BaB6 (space group Pm-3m) | SCAN | elastic constant C33 406 GPa | elastic constant C44 116 GPa | elastic constant C66 116 GPa
CsGdCdSe$_3$ (space group Cmcm) | AM05 | spin moment of Gd 6.88 μB
sphalerite (zinc sulfide) | PET-MAD, harmonic, on a structure that the potential relaxed and DFT didn't (remark: without LO-TO splitting) | highest zone-center phonon frequency 277 cm-1; vs observed: highest zone-centre phonon 277 cm⁻¹ (Raman scattering at room temperature)
BaSn$_2$S$_5$ (space group Pccn) | HSE06 hybrid DFT | volume 26.1 Å³/atom; vs observed: volume 25.21 Å³/atom (293 K, diffraction)
zinc-blende boron arsenide | HSE06 hybrid DFT | computed least direct gap 4.13 eV; vs observed: smallest direct gap 4.12 eV (298 K, ellipsometry)
YGa (space group Cmcm) | MS2 | net magnetic moment 0.00 μB/atom
cesium bismuth telluride (space group C2/m) | RPBE (remark: it relaxed far from the starting structure) | lattice constant a 53.726 Å | lattice constant b 4.512 Å | lattice constant c 15.322 Å | cell angle β 97.88 degrees; vs observed: a = 51.92, b = 4.402, c = 14.512 Å (single crystal, 293 K, single-crystal X-ray diffraction, on the paper's own axes)
hcp osmium | r2SCAN+rVV10 | lattice constant a 2.731 Å | lattice constant c 4.308 Å; vs observed: a = 2.734, c = 4.32 Å (hcp)
L12 Cu$_3$Au | rVV10 | elastic constant C33 169 GPa | elastic constant C44 61.8 GPa | elastic constant C66 61.8 GPa; vs observed: C44 66.3 GPa (single crystal)
scheelite-type SrMoO4 (space group I41/a) | PBE0 | static dielectric constant 9.5; vs observed: static permittivity 9.49 (ceramic, microwave frequency)
rock-salt barium oxide (space group Fm$\bar{3}$m), geometry: r2SCAN | r2SCAN with independent particles and G0W0's gap | electronic permittivity 3.55; vs observed: electronic permittivity 4 (square of refractive index)
dicobalt boride (space group I4/mcm) | LAK | formation energy -0.03 eV/atom